Calculated properties

intermetallic CaPtAl₂, (112̄0) surface slab, ca. 9 Å thick, in the ordered crystal's own setting by hybrid DFT (HSE06) -> work function 3.9 eV
B20 PtAl (space group P2₁3), (001) facet, 7.3 Å thick film by DFT (r2SCAN) -> work function 4.6 eV
tetragonal strontium iridium germanide SrIr₂Ge₂ (space group I4/mmm), (100) facet, 8.4 Å thick film by DFT (r2SCAN) (remark: doubtful) -> work function 4.0 eV
orthorhombic barium gallium germanide Ba₃Ga₂Ge₂ (space group Immm), (010) facet, 12.4 Å thick film by HSEsol -> work function 3.2 eV
MoNi2, (001) film, about 8 Å thick ({0001} on the underlying hexagonal axes), with Pd for the outermost Ni by GAM -> work function 4.9 eV
hexagonal titanium telluride TiTe₂ (space group P6₃mc), two-dimensional structure, 4L by HSE06+D3(BJ) (remark: doubtful: the result may have an error that comes from the set-up or the analysis) -> work function 4.8 eV [expt.: TiTe2 (1T-CdI2 type, P-3m1): work function = 5.5 eV ((001) face, very-low-energy electron diffraction)]
cubic iron silicide FeSi₂ (space group Fm3̄m), (110) facet, 7.6 Å thick film by DFT (r2SCAN) -> work function 4.8 eV [expt.: FeSi2 (Cmce): work function = 4.7 eV (film, ultraviolet photoelectron spectroscopy)]
tetragonal lanthanum tin oxide La₂SnO (space group P4/nmm), (001) facet, 9.2 Å thick film by r2SCAN+D3(BJ) (remark: doubtful) -> work function 3.2 eV
Sc2BiSe (space group R3m), (11-20) surface, 3.9 Å film by DFT-PBEsol -> work function 4.0 eV
hexagonal Hf₂CBi (space group P6₃/mmc), (112̄0) facet, 6.8 Å thick film by DFT-PBEsol -> work function 4.0 eV
monoclinic zirconium molybdenum germanide Zr₂Mo₃Ge₄ (space group P2₁/c), (100) facet, 12.8 Å thick film by r2SCAN+SOC -> work function 4.5 eV
tetragonal hafnium vanadium nitride Hf₄VN₄ (space group I4/m), (110) facet, 9.8 Å thick film by hybrid DFT (HSE06) -> work function 2.8 eV
orthorhombic intermetallic Ba₃Au₃Ag₂ (space group Cmcm), (010) facet, 11.6 Å thick film by HSE03 -> work function 2.2 eV
tetragonal intermetallic Y₅Pd₄In (space group P4/mmm), (110) facet, 9.9 Å thick film by hybrid DFT (HSE06) -> work function 3.2 eV
tetragonal intermetallic LaPdCuSn₂ (space group P4/nmm), (100) facet, 6.7 Å thick film by rev-vdW-DF2 -> work function 4.1 eV
orthorhombic zinc vanadium oxide ZnVO₃ (space group Pnma), (100) facet, 10.2 Å thick film by DFT-PBEsol -> work function 4.4 eV
YScAs (space group P4/nmm), (101) surface, 10.8 Å film by optB86b-vdW -> work function 3.0 eV
tetragonal calcium indium nitride CaInN (space group P4/nmm), (100) facet, 10.9 Å thick film by DFT-PBEsol -> work function 3.1 eV
orthorhombic Cu₂HgGeSe₂Te₂ (space group Fmm2), (110) facet, 8.9 Å thick film by DFT (LDA) (remark: doubtful) -> work function 4.6 eV
tetragonal intermetallic ZrAg₅ (space group P4/mmm), (110) facet, 8.3 Å thick film by hybrid DFT (HSE06) -> work function 3.8 eV
tetragonal calcium cobalt nickel germanide CaCoNiGe₂ (space group I4̄m2), (100) facet, 7.9 Å thick film by DFT-PBEsol -> work function 4.0 eV
intermetallic Zr₂ZnAl, (010) surface slab, ca. 8 Å thick, in the ordered crystal's own setting by optPBE-vdW -> work function 3.6 eV
Hf2SiAsTe2, sheet by DFT-PBEsol -> work function 4.3 eV
La2PdAs (space group Cmcm), (001) surface, 8.7 Å film by DFT-PBEsol -> work function 3.0 eV
monoclinic intermetallic Nb₂W₆Mo₃ (space group C2/m), (110) facet, 8.8 Å thick film by hybrid DFT (HSE06) -> work function 4.4 eV
intermetallic Sc₃RuPt₂, (101̄0) surface slab, thickness ≈ 12 Å, indexed as {211} in the underlying cubic cell, Cu substituted for the outermost Pt by MS1 -> work function 3.4 eV
rhombohedral intermetallic Ta₇Rh₆ (space group R3̄m), (101̄1) facet, 13.3 Å thick film by DFT (r2SCAN) -> work function 4.3 eV
tetragonal Al₂SiSe (space group I4̄2d), (110) facet, 6.0 Å thick film by r2SCAN+D3(BJ) -> work function 5.1 eV
Ge₃C, (112̄0) surface slab, thickness ≈ 7 Å, indexed as {110} in the underlying cubic cell, Sn substituted for the outermost Ge by DFT-PBEsol -> work function 4.2 eV
monoclinic HfSnS₂Te₂ (space group P2/m), two-dimensional structure, 1-layer-thick film by r2SCAN+D3(BJ) (remark: doubtful) -> work function 5.4 eV
orthorhombic titanium cobalt nickel silicide Ti₂CoNiSi₂ (space group Pmc2₁), (010) facet, 6.9 Å thick film by r2SCAN+rVV10 -> work function 3.9 eV
TaCoCuAl (space group F-43m), (110) surface, 8.4 Å film by r2SCAN+rVV10 -> work function 4.8 eV